Compound; Space group; Case; experiment; Functional; Remark; Result
ordered Mg0.75Zn0.25O; Pm-3m; -; -; r2SCAN+rVV10; -; theoretical least direct gap 4.32 eV
L10 CoPt; -; -; CoPt (ordered face-centred tetragonal, P4/mmm): resistivity = 27 μΩ cm (slowly cooled, 23 wt% Co, approximate value); phonons alone in PBEsol, with the spins held in order, at 300 K; -; "phonon-limited resistivity at 300 K 3.86 μΩ cm; phonon-limited mean free path of electrons at 300 K 31.8 nm"
Nd2WO6; P2/c; -; -; r2SCAN+U with the gap of HSE06, with independent particles; -; "film's extinction coefficient k at 193 nm 0.99; film's refractive index n at 193 nm 2.26"
PrNdTe2; P-3m1; -; -; r2SCAN+rVV10, for the best-conducting or the mean polarisation; above a zero of ε1 at 1.98 eV that is too damped to count; energy of the lowest plasmon for the best-conducting or the mean polarisation 14.89 eV
KSrCu2Sb2; P-3m1; (10-12) face; -; r2SCAN+rVV10; -; surface energy 0.72 J/m2
Tl5SrTiVS8; P21; (100) surface; -; r2SCAN+rVV10; perhaps lowered by a distortion; surface energy 0.31 J/m2
hexagonal Laves phase WBe2; -; -; -; DFT (r2SCAN); -; resistivity at 300 K of a square wire 8 nm wide in r2SCAN 40.6 μΩ cm
KGeSb; R3m; -; -; HSEsol; -; net moment 0.00 μB/atom
CaMnO3; Pnma; (012) surface; -; r2SCAN+U; -; surface energy 1.62 J/m2
Ag3CuSi2Te6; P1; -; -; AMSET without the carriers' screening of phonons (r2SCAN's bands fitted to HSE06's, with spin-orbit coupling); -; "share of polar phonons in the pure crystal's scattering of holes at 300 K 90 %; ratio of the best axis's peak power factor with holes at 300 K by AMSET to the worst axis's at that doping 4.4; peak power factor with holes at 300 K by AMSET along the best axis 21.7 μW/(cm K²); conductivity with 10¹⁹ holes per cm³ at 300 K by AMSET 205 S/cm; mobility with 10¹⁹ holes per cm³ at 300 K by AMSET 128 cm²/(V s)"
Sr2LaBiAlO4; P4/nmm; -; -; r2SCAN, from the optical spectrum; -; plasma energy of the free electrons 3.75 eV
ordered CsTa0.4Nb0.6O2F2; Pc; -; -; DFT (r2SCAN); -; net moment 0.00 μB/atom
ScAsS; P-3m1; (0001) face; -; DFT (r2SCAN); -; surface energy 0.03 J/m2
PtIr2O6; P42/mnm; -; -; DFT (PBEsol); -; net moment 0.00 μB/atom
MgGe3Se6; R3; -; -; r2SCAN+rVV10; -; energy of formation -0.48 eV/atom
ZrGe; Pnma; -; -; DFT (r2SCAN); -; "root-mean-square Fermi velocity 4.87 10⁵ m/s; plasma frequency along a 2.31 eV; plasma frequency along b 2.33 eV; plasma frequency along c 2.46 eV"
Ca2Ta2O6F; Fd-3m; -; -; DFT (r2SCAN); -; "root-mean-square Fermi velocity 1.01 10⁵ m/s; plasma frequency along a 0.50 eV; plasma frequency along b 0.50 eV; plasma frequency along c 0.50 eV"
GeClF2; I4/mcm; -; -; r2SCAN+rVV10; -; "spin polarisation of the current, negative for the minority spin 0.00 %; root-mean-square Fermi velocity 9.37 10⁵ m/s; lowest plasma frequency of any direction 2.73 eV; resistivity times mean free path 27.3 10⁻¹⁶ Ω m²; resistivity times mean free path, along the best axis 13.7 10⁻¹⁶ Ω m²; resistivity times mean free path, along the worst axis 54.5 10⁻¹⁶ Ω m²"
Zn3NF3; Pm-3m; -; -; DFT (r2SCAN); -; energy of formation -1.66 eV/atom
CsCu3O2; P-3m1; temperature: 300, bands: hse06, carriers: holes, doping: 19; -; perturbation theory (r2SCAN+U); -; electronic permittivity, as AMSET was given it 4.0
PdSeS; Pca21; -; PdSeS (PdS2 type): band gap = 0.65 eV; r2SCAN+rVV10; -; theoretical band gap 0.12 eV
Ca2Th2N3; R-3m; -; -; optB86b-vdW; -; energy of formation -1.40 eV/atom
MoTc2Ga; Fm-3m; spin-orbit: if heavy; -; isotropic Eliashberg theory in r2SCAN; -; superconducting temperature by isotropic Eliashberg theory in r2SCAN, with any correction for spin-orbit coupling 1.3 K
ordered NaIn0.5Ga0.5Sn2; P21; (1 3 0) face; -; r2SCAN+rVV10; may be polar; surface energy 0.67 J/m2
alpha-Bi2Te3; -; -; -; r2SCAN's bands fitted to HSE06's (with spin-orbit coupling); -; band gap of the bands used, in HSE06 with spin-orbit coupling 0.09 eV
Mg2GeTe4; Pnma; -; -; Meep, on r2SCAN with the gap of HSE06; -; "wire-grid extinction ratio at 248 nm 42.0 dB; wire-grid transmittance at 248 nm 41 %"
AuI; F-43m; -; AuI (P42/ncm): volume = 32.48 Å³/atom (diffraction); r2SCAN+rVV10; -; volume 32.9 Å³/atom
PbBiZrNbO7; P41; -; -; r2SCANh; -; volume 14.4 Å³/atom
TeSe2O6; Pa-3; gap: G0W0; -; G₀W₀@r2SCAN; -; theoretical least direct gap by G0W0, before the exciton 3.86 eV
CsBe2SbF8; P-3; -; -; rev-vdW-DF2; -; energy of formation -2.95 eV/atom
Co2Ni2ZnSi5; P-3m1; spin-orbit: if heavy; -; r2SCAN with the coupling to phonons; -; Sommerfeld coefficient γ in r2SCAN, with any correction for spin-orbit coupling 6.65 mJ/(mol K²)
Y4BiPdSe3; R3m; -; -; r2SCAN+rVV10; -; volume 24.3 Å³/atom